Cs2Zn(SO4)2·6H2O (#14) by r2SCAN → band gap pressure coefficient 173 meV/GPa, calculated V(dE_g/dV) -4.65 eV, calculated direct-gap volume deformation potential aV -4.69 eV, inverse volume compressibility 26.9 GPa
Na2Y3(TeO3)4Cl3 (#15) by r2SCAN → band gap pressure coefficient 6.5 meV/GPa, calculated V(dE_g/dV) -0.31 eV, calculated direct-gap volume deformation potential aV -0.31 eV, inverse volume compressibility 48.0 GPa
HfZr2Ni4Sb4 (#121) by r2SCAN → band gap pressure coefficient 2.1 meV/GPa, calculated V(dE_g/dV) -0.25 eV, calculated direct-gap volume deformation potential aV -0.09 eV, inverse volume compressibility 119 GPa
C22H4F8O2 (#2) by r2SCAN+rVV10 → band gap pressure coefficient -106 meV/GPa, calculated V(dE_g/dV) 1.70 eV, calculated direct-gap volume deformation potential aV 1.48 eV, inverse volume compressibility 16.0 GPa
Bi6ZrO8(PO4)2 (#5) by r2SCAN → band gap pressure coefficient -12.2 meV/GPa, calculated V(dE_g/dV) 0.72 eV, calculated direct-gap volume deformation potential aV 0.72 eV, inverse volume compressibility 58.6 GPa
K2AlF5 (P4/mmm) by r2SCAN → band gap pressure coefficient 134 meV/GPa, calculated V(dE_g/dV) -3.82 eV, calculated direct-gap volume deformation potential aV -3.85 eV, inverse volume compressibility 28.5 GPa
C16H6F10N2 (P-1) by r2SCAN+rVV10 → band gap pressure coefficient -62.7 meV/GPa, calculated V(dE_g/dV) 0.84 eV, calculated direct-gap volume deformation potential aV 0.41 eV, inverse volume compressibility 13.4 GPa
Li7Nb8O24 (#1) by r2SCAN → band gap pressure coefficient -19.5 meV/GPa, calculated V(dE_g/dV) 2.10 eV, inverse volume compressibility 108 GPa
ZrP2O6F2 (#164) by r2SCAN+rVV10 → band gap pressure coefficient -22.5 meV/GPa, calculated V(dE_g/dV) 0.37 eV, calculated direct-gap volume deformation potential aV 0.37 eV, inverse volume compressibility 16.3 GPa
Sr2La2O5 (#64) by r2SCAN → band gap pressure coefficient 7.8 meV/GPa, calculated V(dE_g/dV) -0.86 eV, calculated direct-gap volume deformation potential aV -0.95 eV, inverse volume compressibility 109 GPa
Ca2NiTiO6 (#148) by r2SCAN+U → band gap pressure coefficient 18.7 meV/GPa, calculated V(dE_g/dV) -3.59 eV, calculated direct-gap volume deformation potential aV -3.59 eV, inverse volume compressibility 192 GPa
GaPSe3S (P1) by r2SCAN+rVV10 → band gap pressure coefficient -133 meV/GPa, calculated V(dE_g/dV) 3.33 eV, calculated direct-gap volume deformation potential aV 0.49 eV, inverse volume compressibility 25.1 GPa
C4H2O4N2 (P21/c) by r2SCAN+rVV10 → band gap pressure coefficient -56.3 meV/GPa, calculated V(dE_g/dV) 1.40 eV, calculated direct-gap volume deformation potential aV 1.42 eV, inverse volume compressibility 24.8 GPa
BeZnSi2As4 (#82) by r2SCAN → band gap pressure coefficient -21.3 meV/GPa, calculated V(dE_g/dV) 1.71 eV, calculated direct-gap volume deformation potential aV 1.86 eV, inverse volume compressibility 80.2 GPa
BaTiV2O8 (P-3m1) by r2SCAN → band gap pressure coefficient 13.6 meV/GPa, calculated V(dE_g/dV) -1.00 eV, calculated direct-gap volume deformation potential aV -1.00 eV, inverse volume compressibility 73.8 GPa
Sr2CdAsP (#36) by r2SCAN+rVV10 → band gap pressure coefficient 64.1 meV/GPa, calculated V(dE_g/dV) -3.03 eV, calculated direct-gap volume deformation potential aV -3.03 eV, inverse volume compressibility 47.2 GPa
CrTaO4 (Cmmm) by r2SCAN+U → band gap pressure coefficient -11.2 meV/GPa, calculated V(dE_g/dV) 2.61 eV, calculated direct-gap volume deformation potential aV 2.60 eV, logarithmic volume derivative of the magnetic moment 0.20, inverse volume compressibility 232 GPa [observed: CrTaO4 (alloy, P42/mnm): bulk modulus 181 GPa]
K2ZrGe2O7 (#15) by r2SCAN → band gap pressure coefficient 41.3 meV/GPa, calculated V(dE_g/dV) -2.61 eV, calculated direct-gap volume deformation potential aV -3.59 eV, inverse volume compressibility 63.1 GPa
MnAl2O4 (Imma) by r2SCAN+U → band gap pressure coefficient 13.2 meV/GPa, calculated V(dE_g/dV) -2.71 eV, calculated direct-gap volume deformation potential aV -2.71 eV, logarithmic volume derivative of the magnetic moment 0.10, inverse volume compressibility 205 GPa [observed: MnAl2O4 (Fd-3m): bulk modulus 200 GPa (single crystal, Brillouin scattering)]
C3H6BiI2NS2 (C2/c) by r2SCAN+rVV10 → band gap pressure coefficient -68.1 meV/GPa, calculated V(dE_g/dV) 0.72 eV, calculated direct-gap volume deformation potential aV 0.68 eV, inverse volume compressibility 10.5 GPa
C14H12O4 (#2) by r2SCAN+rVV10 → band gap pressure coefficient -40.8 meV/GPa, calculated V(dE_g/dV) 0.62 eV, inverse volume compressibility 15.1 GPa
cubic CsSrCl3 (Pm-3m) by r2SCAN+rVV10 → band gap pressure coefficient 126 meV/GPa, calculated V(dE_g/dV) -3.13 eV, calculated direct-gap volume deformation potential aV -2.76 eV, inverse volume compressibility 24.9 GPa
MgSnF4 (#15) by r2SCAN → band gap pressure coefficient -33.0 meV/GPa, calculated V(dE_g/dV) 2.33 eV, calculated direct-gap volume deformation potential aV 2.14 eV, inverse volume compressibility 70.6 GPa
SrNiCr2O8 (#148) by r2SCAN+U → band gap pressure coefficient -20.3 meV/GPa, calculated V(dE_g/dV) 1.24 eV, calculated direct-gap volume deformation potential aV 1.03 eV, logarithmic volume derivative of the magnetic moment -0.01, inverse volume compressibility 61.1 GPa
Y2MgTe4 (#12) by r2SCAN+rVV10 → band gap pressure coefficient -95.0 meV/GPa, calculated V(dE_g/dV) 3.76 eV, calculated direct-gap volume deformation potential aV 3.56 eV, inverse volume compressibility 39.5 GPa
layered perovskite K2MgF4 by r2SCAN → band gap pressure coefficient 120 meV/GPa, calculated V(dE_g/dV) -6.39 eV, calculated direct-gap volume deformation potential aV -6.43 eV, inverse volume compressibility 53.4 GPa
LiHF2 (lithium bifluoride) (#166) by r2SCAN → band gap pressure coefficient 93.9 meV/GPa, calculated V(dE_g/dV) -4.62 eV, calculated direct-gap volume deformation potential aV -5.62 eV, inverse volume compressibility 49.2 GPa
SrMoO4 (strontium molybdate) (#14) by r2SCAN → band gap pressure coefficient 0.0 meV/GPa, calculated V(dE_g/dV) 0.00 eV, calculated direct-gap volume deformation potential aV 0.28 eV, inverse volume compressibility 54.9 GPa [observed: SrMoO4 (I41/a): bulk modulus 73 GPa]
AgMnAsS3 (P4322) by r2SCAN → band gap pressure coefficient -61.5 meV/GPa, calculated V(dE_g/dV) 2.99 eV, calculated direct-gap volume deformation potential aV 2.99 eV, logarithmic volume derivative of the magnetic moment 0.12, inverse volume compressibility 48.6 GPa
NaTl2RhF6 (#225) by r2SCAN → band gap pressure coefficient 22.2 meV/GPa, calculated V(dE_g/dV) -1.16 eV, calculated direct-gap volume deformation potential aV -1.06 eV, inverse volume compressibility 52.3 GPa
AgCr5S8 (#11) by r2SCAN → band gap pressure coefficient -14.4 meV/GPa, calculated V(dE_g/dV) 0.90 eV, calculated direct-gap volume deformation potential aV 0.59 eV, logarithmic volume derivative of the magnetic moment 0.33, inverse volume compressibility 62.8 GPa
ZnInGaSe2S2 (#5) by r2SCAN → band gap pressure coefficient 61.5 meV/GPa, calculated V(dE_g/dV) -2.57 eV, calculated direct-gap volume deformation potential aV -2.57 eV, inverse volume compressibility 41.7 GPa